With DFT (PBE), we obtain for rhombohedral Pb2SSe [R-3m, no. 166] a second-order elastic constant C33 of 75.20 GPa, a second-order elastic constant C44 of 42.36 GPa, a ν (Hill average) of 0.257, an aggregate compressional wave velocity VP of 3.423 km s⁻¹, a transverse acoustic velocity vT in polycrystalline form of 1.958 km s⁻¹ and an elastic-constant Debye temperature TD of 211.6 K.

Measurements on HfN (Fm-3m) find a C44 of 150 GPa (295 K, neutron scattering), a Poisson's ratio of 0.28 (sound velocity) and a Debye temperature of 421 K (B1, calorimetric, computed per mole of metal atoms, not per mole of all atoms, low-temperature specific heat). With optB86b-vdW, we obtain for rock-salt HfN a second-order elastic constant C33 of 628.6 GPa, a second-order elastic constant C44 of 117.0 GPa, a ν (Hill average) of 0.257, an aggregate compressional wave velocity VP of 6.013 km s⁻¹, a transverse acoustic velocity vT in polycrystalline form of 3.439 km s⁻¹ and an elastic-constant Debye temperature TD of 503.8 K.

Calculations on hexagonal W2MoReS8 [P-6m2, no. 187] with GFN1-xTB (tight binding) (remark: doubtful: it relaxed to a cell whose proportions differ from the given one's by over 8%) yield a second-order elastic constant C33 of 81.82 GPa and a second-order elastic constant C44 of 8.31 GPa.

Calculations on trigonal YScInN3 [P3m1, no. 156] with r2SCAN+D3(BJ) yield a second-order elastic constant C33 of 364.8 GPa, a second-order elastic constant C44 of 98.66 GPa, a ν (Hill average) of 0.251, an aggregate compressional wave velocity VP of 7.369 km s⁻¹, a transverse acoustic velocity vT in polycrystalline form of 4.251 km s⁻¹ and an elastic-constant Debye temperature TD of 602.0 K.

Calculations on trigonal HfSSe [P3m1, no. 156] with PBE+D3(BJ) yield a second-order elastic constant C33 of 44.53 GPa, a second-order elastic constant C44 of 12.87 GPa and a ν (Hill average) of 0.210.

Calculations on CdHgTe2 [P3m1] with PW91 yield a second-order elastic constant C33 of 63.07 GPa, a second-order elastic constant C44 of 11.14 GPa, a ν (Hill average) of 0.344, an aggregate compressional wave velocity VP of 2.933 km s⁻¹, a transverse acoustic velocity vT in polycrystalline form of 1.429 km s⁻¹ and an elastic-constant Debye temperature TD of 145.2 K.

Calculations on trigonal Au3AgIn [P3m1, no. 156] with DFT-LDA yield a second-order elastic constant C33 of 204.0 GPa and a second-order elastic constant C44 of 11.82 GPa.

Calculations on tetragonal MgSnSe2 [P4/mmm, no. 123] with DFT (PBEsol) yield a second-order elastic constant C33 of 138.9 GPa, a second-order elastic constant C44 of 22.36 GPa, a ν (Hill average) of 0.263, an aggregate compressional wave velocity VP of 4.465 km s⁻¹, a transverse acoustic velocity vT in polycrystalline form of 2.532 km s⁻¹ and an elastic-constant Debye temperature TD of 289.8 K.

Calculations on rhombohedral PdNiSi4 [R-3m, no. 166] with DFT (PBE) yield a second-order elastic constant C33 of 168.9 GPa, a second-order elastic constant C44 of 22.92 GPa, a ν (Hill average) of 0.419, an aggregate compressional wave velocity VP of 5.647 km s⁻¹, a transverse acoustic velocity vT in polycrystalline form of 2.113 km s⁻¹ and an elastic-constant Debye temperature TD of 289.5 K.

Experiment gives GaAs (F-43m) a Poisson's ratio of 0.24, a Knoop hardness of 750 kgf/mm², or 7.35 GPa (50 g load), a longitudinal speed of sound of 5.09 km/s (298 K) and a transverse speed of sound of 3.35 km/s (300 K). Calculations on wurtzite GaAs [P6_3mc, no. 186] with DFT (PBE) yield a second-order elastic constant C33 of 138.7 GPa, a second-order elastic constant C44 of 32.38 GPa, a ν (Hill average) of 0.231, a theoretical Vickers hardness (Hv, empirical model) of 6.034 GPa, an aggregate compressional wave velocity VP of 4.749 km s⁻¹ and a transverse acoustic velocity vT in polycrystalline form of 2.810 km s⁻¹.

Calculations on tetragonal Cs2Na2PBr [P4mm, no. 99] with DFT-LDA yield a second-order elastic constant C33 of 29.06 GPa, a second-order elastic constant C44 of 4.89 GPa, a ν (Hill average) of 0.321, an aggregate compressional wave velocity VP of 2.930 km s⁻¹, a transverse acoustic velocity vT in polycrystalline form of 1.505 km s⁻¹ and an elastic-constant Debye temperature TD of 158.5 K.

With rVV10, we obtain for hexagonal MoWS4 [P-6m2, no. 187] a second-order elastic constant C33 of 57.00 GPa, a second-order elastic constant C44 of 14.05 GPa and a ν (Hill average) of 0.238.